{"formula": "ZnGeS3", "sg": "R-3", "xc": "HSE06+D3", "V/N [Å³/atom]": 19.2}
{"formula": "GaAlSeS", "sg": "P-3m1", "xc": "HSE06+D3", "V/N [Å³/atom]": 23.4}
{"formula": "Li2SiS3", "sg": "Cc", "xc": "r2SCAN", "V/N [Å³/atom]": 19.4}
{"formula": "Ba4Pt4In2SnPbGe8", "sg": "I4mm", "xc": "r2SCAN", "V/N [Å³/atom]": 23.7}
{"formula": "Ti2NbCN2", "sg": "I4mm", "xc": "PBEsol", "V/N [Å³/atom]": 9.9}
{"formula": "MgK2H4", "sg": "I4/mmm", "xc": "PBEsol", "V/N [Å³/atom]": 15.3, "observed": "volume 15.82 Å³/atom (diffraction)"}
{"formula": "GaP", "sg": "P42/mnm", "xc": "r2SCAN", "V/N [Å³/atom]": 21.4, "observed": "GaP (F-43m): volume 20.24 Å³/atom (diffraction)"}
{"formula": "AuSb", "sg": "P21/m", "xc": "PET-OMat-S (machine-learned potential)", "V/N [Å³/atom]": 23.1}
{"formula": "NiNa2KO2", "sg": "I4/mmm", "xc": "HSE06", "V/N [Å³/atom]": 16.5}
{"formula": "ZnAu2MgSr", "sg": "C2", "xc": "PET-MAD-S 1.6 (machine-learned potential)", "V/N [Å³/atom]": 22.1}
{"formula": "HfSc2Ge2", "sg": "P4/mbm", "xc": "r2SCAN", "V/N [Å³/atom]": 19.7}
{"formula": "NiCoHf2Si2Ge2", "sg": "Pm", "xc": "SevenNet-l3i5 (machine-learned potential)", "V/N [Å³/atom]": 15.6}
{"formula": "Zr2Ti2C3", "sg": "C2/m", "xc": "PET-OMat-S (machine-learned potential)", "V/N [Å³/atom]": 13.4}
{"formula": "Zr3Sc6S2O", "sg": "C2/m", "xc": "PBEsol", "V/N [Å³/atom]": 19.7}
{"formula": "Ni2Sr2S5O", "sg": "Amm2", "xc": "PET-MAD-S 1.6 (machine-learned potential)", "remark": "doubtful: it relaxed to a cell whose proportions differ from the given one's by over 8%", "V/N [Å³/atom]": 18.7}
{"formula": "GeSbTe3", "sg": "R-3", "xc": "r²SCAN+D3(BJ)-ATM", "V/N [Å³/atom]": 33.0}
{"formula": "LaSrSi4", "sg": "I-4m2", "xc": "PBEsol", "V/N [Å³/atom]": 21.6}
{"formula": "CaSr3O4", "sg": "Pm-3m", "xc": "PBEsol", "V/N [Å³/atom]": 16.2}
{"formula": "Mn2YPN", "sg": "Cmcm", "xc": "r²SCAN+rVV10", "V/N [Å³/atom]": 13.3}
{"formula": "Pt2SrGe", "sg": "P6_3/mmc", "xc": "PBEsol", "V/N [Å³/atom]": 21.4}
{"formula": "AlB2AsPSb", "sg": "Cm", "xc": "PET-OMAD-S (machine-learned potential)", "V/N [Å³/atom]": 17.3}
{"formula": "CrW3V4", "sg": "P4/mmm", "xc": "r2SCAN", "V/N [Å³/atom]": 13.9}
{"formula": "InTaO4", "sg": "C2", "xc": "PBEsol", "V/N [Å³/atom]": 12.1, "observed": "InTaO4 (P2/c): volume 11.98 Å³/atom (diffraction)"}
{"formula": "RhCo5Ir3", "sg": "Imm2", "xc": "PBEsol", "remark": "doubtful", "V/N [Å³/atom]": 11.9}
{"formula": "HgTe (mercury(II) telluride)", "sg": "Cm", "xc": "Stillinger-Weber (force field)", "V/N [Å³/atom]": 33.7, "observed": "HgTe (F-43m): volume 34.01 Å³/atom (diffraction)"}
{"formula": "Ca3SiO", "sg": "Imma", "xc": "HSE06", "V/N [Å³/atom]": 20.9, "observed": "Ca3SiO (Pnma): volume 20.98 Å³/atom (diffraction)"}
{"formula": "Hf2C", "sg": "R-3m", "xc": "MACE-MPA-0 (machine-learned potential)", "V/N [Å³/atom]": 16.3}
{"formula": "InK4Br2Cl3", "sg": "C2/m", "xc": "r2SCAN", "V/N [Å³/atom]": 33.3}
{"formula": "CaZrO3 (calcium zirconium trioxide)", "sg": "I4/mcm", "xc": "HSE06", "V/N [Å³/atom]": 13.2, "observed": "CaZrO3 (Pm-3m): volume 12.99 Å³/atom (diffraction)"}
{"formula": "SnCaN2", "sg": "R-3m", "xc": "r2SCAN", "V/N [Å³/atom]": 13.1}
{"formula": "GaIn2Fe13", "sg": "Amm2", "xc": "r2SCAN", "V/N [Å³/atom]": 13.0}
{"formula": "Ag2SrS2", "sg": "I4/mmm", "xc": "PET-MAD-S 1.6+D3(BJ) (machine-learned potential)", "V/N [Å³/atom]": 21.1}